Compound & Space group & System & Theory & Remark & Result & experiment \\
\hline
Pd6GeSi2 & P-62m & +1.5% uniaxial strain along [11-20], other dimensions held & r2SCAN & - & density of states within about 0.2 eV of the Fermi energy 0.226 states/eV per atom; energy relative to the unstrained structure 2.064 meV per atom; uniaxial tensile stress (negative in compression) 3.069 GPa & - \\
beta-SiZr & Cmcm & -2.25% biaxial strain parallel to (010), zero out-of-plane strain & LDA & - & calculated energy band gap 0.0 eV & unstrained SiZr (B27, Pnma): band gap 0 eV (metallic, no gap) \\
CrTi₄NbN₆ (chromium titanium niobium nitride) & P3̄m1 & - & HSEsol & - & calculated energy band gap 0.0 eV & - \\
ordered CdS₀.₄Se₀.₄Te₀.₂ & R3m & - & RPBE & - & formation energy per atom -0.6 eV atom⁻¹ & - \\
Pt₂Si (platinum silicide) & P6₃/mmc & - & PET-OMat-S (machine-learned potential) & - & atomic volume 15 Å^3/atom & Pt2Si (I4/mmm): volume 15.49 Å³/atom (diffraction) \\
WC-type MoN & P-6m2 & - & PBE+D2 & doubtful: it includes the strain energy of another functional's geometry & formation energy per atom -0.4 eV atom⁻¹ & MoN (phase not stated): formation enthalpy -70 kJ/mol \\
Ba₂OTe & P3m1 & at p = 1.5 GPa & PBE & without LO-TO splitting & top zone-centre optical mode 323 cm⁻¹ & - \\
HfSnSe₄ (hafnium tin selenide) & Pmn2₁ & at p = 20 GPa & PBE & - & lattice constant a 3.561 Å; length of lattice vector b 12.53 Å; unit cell dimension c 5.618 Å; density ρ 8.121 g cm⁻³; average nearest-neighbor distance 2.529 Å; mean Se-site bond distance (CN = 3) 2.575 Å & - \\
SeTeW & - & free-standing 2D crystal, +1% in-plane uniaxial strain perpendicular to the shortest lattice vector & PBEsol & - & IP 4.9 eV & - \\
intermetallic PdAu₃Sn & P3m1 & (0001) plane strained biaxially by -1.5% & PET-OMAD-S (machine-learned potential) & - & energy relative to the unstrained structure 4.169 meV per atom; mean in-plane stress σ∥ (positive = tensile) -2.271 GPa & - \\
beta-Si3N4 & P63/m & - & PBEsol & - & atomic volume 10 Å^3/atom & volume 10.40 Å³/atom (295 K, diffraction) \\
GePt₆Si₂ & P6̄ & -1% [0001] uniaxial strain & SCAN & - & density of states within about 0.2 eV of the Fermi energy 0.192 states/eV per atom & - \\
3R-AgInO₂ & - & - & vdW-DF-cx & without LO-TO splitting & top zone-centre optical mode 594 cm⁻¹ & highest zone-centre phonon 614 cm⁻¹ (3-layer polytype, powder, Raman) \\
HfMg₂O₆Si & R3 & - & PBE & - & formation energy per atom -2.9 eV atom⁻¹ & - \\
gamma-TiCu & P4/nmm & at 8 GPa & PBE & - & minimum optical phonon frequency ω_min at the Γ point (imaginary modes negative) 190.0 cm⁻¹ & - \\
SrFeGe (strontium iron germanide) & Cmcm & - & PBE & - & magnetic moment 0.0 μ_B/atom & - \\